DFT results

- ordered ReS0.5Se1.5 (space group P3m1, No. 156): DFT (PBE) (remark: doubtful: it includes the strain energy of another functional's geometry) ΔHf -0.11 eV per atom
- α-GeS, +2% [010] uniaxial strain: rev-vdW-DF2 unit-cell edge length a 10.56 angstrom, unit-cell edge length b 3.761 angstrom, cell length c 4.191 angstrom, mass density 4.176 g/cc, mean nearest-neighbor separation 2.450 angstrom, d_min(Ge–first shell) 2.450 angstrom [expt.: GeS (Pnma): a = 10.47, b = 3.641, c = 4.297 Å (diffraction, on the paper's own axes); unstrained GeS (orthorhombic, B16 type, Pnma): density = 4.2 g/cm³]